First-principles data

[DFT-PBEsol] YbNi, (010) surface slab, ~10 Å thick, outermost Ni replaced by Ag (remark: doubtful: the average over energy may be far from the value at the Fermi level itself, and can even change the other way): near-Fermi-level density of states (DOS, window half-width ≈ 0.2 eV) = 6.625 states/eV per atom
[DFT-r2SCAN] Cu3Ag2F8 [C2/m], (110)-oriented surface, 10.2-Å-thick slab: surface energy = 0.28 J m⁻²
[DFT-PBEsol] Hf2Zr2NbN5 [C2], Na substituting for Zr (site 1 of 2), 1 in 6: energy of substitution = 2.15 eV
[DFT-r2SCAN] LaCrO3 [R-3c], Sr substituting for La, 1 in 8 (remark: doubtful): M_tot per cell = 0.000 μB, maximum site-projected spin moment = 2.651 μB
[DFT-r2SCAN] Rh6MnSiAs3 [P-6m2], Va_Rh^{×} defect (4-fold site), 33-atom host supercell, chemical potentials taken from the elemental phases: formation energy E_f = 1.49 eV
[SOGGA] half-Heusler SnCoTa, Ti_Ta defect, 1 out of 8 (remark: doubtful): M_tot per cell = 0.259 μB, maximum site-projected spin moment = 0.037 μB
[DFT-r2SCAN] FeRhS4 [P21/c], (010) surface, 11.0 Å film: surface energy = 0.51 J m⁻²
[DFT-r2SCAN] PtY2Si [P2_1/m], (001)-oriented surface, 21.9-Å-thick slab: mean nearest-neighbor separation = 2.788 Å, height difference between the highest and lowest nuclei in the film = 20.62 Å, closest atom–atom distance = 2.643 Å
[evGW0@r2SCAN] HfSiC2 [Pmc2_1]: calculated lowest direct band-gap energy E_dir = 0.996 eV
[DFT-r2SCAN] In3AlAsSb3 [P3m1], Cd substituting for Al, 1 in 4: energy of substitution = 0.21 eV
[DFT-PBEsol] Ag2V3S6Se [P-62m], (10-10) surface, 14.1 Å film: surface energy = 1.12 J m⁻²
[DFT-r2SCAN] Ga3RuCa2 [P6_3/mmc]: cell parameter a = 5.533 Å, cell parameter along the c axis = 8.667 Å, theoretical density = 5.643 g/cm³, mean nearest-neighbor separation = 2.794 Å, closest atom–atom distance = 2.644 Å
[DFT-PBEsol] MgSrGe3 [Cmcm], (001)-oriented surface, 8.1-Å-thick slab: surface energy = 0.72 J m⁻²
[DFT-r2SCAN] MoScO2 [R-3m]: near-Fermi-level density of states (DOS, window half-width ≈ 0.2 eV) = 0.486 states/eV per atom, Fermi velocity averaged over the Fermi surface = 4.602 10⁵ m/s
[DFT-r2SCAN] TaV2Pt [Ama2]: volume = 15.0 Å³/atom
[DFT-r2SCAN] RbSnInCl6 [P312]: cell parameter a = 7.087 Å, cell parameter along the c axis = 7.015 Å, theoretical density = 2.894 g/cm³, mean nearest-neighbor separation = 2.660 Å, closest atom–atom distance = 2.539 Å
[HSEsol] Cu2PdTi2 [P4/nmm], (110)-oriented surface, 6.7-Å-thick slab: calculated bandgap = 0.00 eV
[DFT-PBEsol] C15 Co2Y, Sr_Y defect, 25% Sr doping: cell parameter a = 7.121 Å, average of the 16 shortest interatomic distances from the doping site = 3.012 Å, relative variation of the volume per atom = 2.582 %
[DFT-HSE06] CuSiF6 [P-1], F_i^{×} defect, 32-atom host supercell, chemical potentials taken from the elemental phases (remark: doubtful: it includes the strain energy of another functional's geometry): formation energy E_f = 2.63 eV
[DFT-HSE06] ScRhAu2 [P4/mmm], Lu substituting for Sc, 1 in 8: near-Fermi-level density of states (DOS, window half-width ≈ 0.4 eV) = 0.137 states/eV per atom
[MGGAC] CaBe2Ge2-type Co2ThP2: near-Fermi-level density of states (DOS, window half-width ≈ 0.2 eV) = 0.292 states/eV per atom, spin polarisation of the electronic states near the Fermi level = 16.66 %, maximum site-projected spin moment = 0.949 μB
[DFT (LDA)] Cr2As [P4/nmm], (001) surface, 12.4 Å film (remark: doubtful: it includes the strain energy of another functional's geometry): surface energy = 1.31 J m⁻²
[DFT-PBEsol] Hf2CrIr [P4/mmm]: near-Fermi-level density of states (DOS, window half-width ≈ 0.4 eV) = 0.815 states/eV per atom, spin polarisation of the electronic states near the Fermi level = -31.39 %, Voigt–Reuss–Hill shear modulus = 67.95 GPa, Hill Young's modulus E_H = 181.5 GPa, elastic stiffness constant C11 = 231.4 GPa, elastic stiffness constant C12 = 170.3 GPa
[DFT-HSE06] NiAu4Ag [P4/mmm], (110) surface, 8.1 Å film (remark: doubtful: it includes the strain energy of another functional's geometry): surface energy = 1.10 J m⁻²
[DFT-HSE06] BaMg2AuSi [I4mm], (100) surface, 6.8 Å film (remark: doubtful): near-Fermi-level density of states (DOS, window half-width ≈ 0.2 eV) = 0.452 states/eV per atom
[HSE12+SOC] PbZnPt3Sb [Amm2]: volume = 19.5 Å³/atom
[MS0] Al6Ti7 [R-3m], Va_Ti^{×} defect (14-fold site), supercell size: 52 atoms: near-Fermi-level density of states (DOS, window half-width ≈ 0.4 eV) = 0.771 states/eV per atom
[DFT-HSE06] SrSnO3 [Imma], Ag substituting for Sn, 12.5% Ag: calculated energy separation between the highest filled and lowest empty states = 1.455 eV, M_tot per cell = 1 μB, maximum site-projected spin moment = 0.331 μB
[r2SCAN+rVV10] Ni2Pt4Fe3 [C2/m] (remark: doubtful: it includes the strain energy of another functional's geometry): ΔH_f = -0.26 eV per atom
[HISS] InHf5 [P4/mmm], Ti_Hf defect (site 3 of 3), 1 out of 20: near-Fermi-level density of states (DOS, window half-width ≈ 0.4 eV) = 0.650 states/eV per atom
[DFT-PBEsol] AgAuPd6 [P4/mmm], Cu_Pd defect (next to 4 Ag and 8 Pd), 1 out of 24: energy of substitution = -0.08 eV
[DFT-HSE06] CaGeO3 wollastonite [P-1]: cell parameter a = 7.319 Å, length of lattice vector b = 7.559 Å, cell parameter along the c axis = 8.166 Å [expt.: a = 7.292 Å (crystal structure refinement, on the paper's own axes)]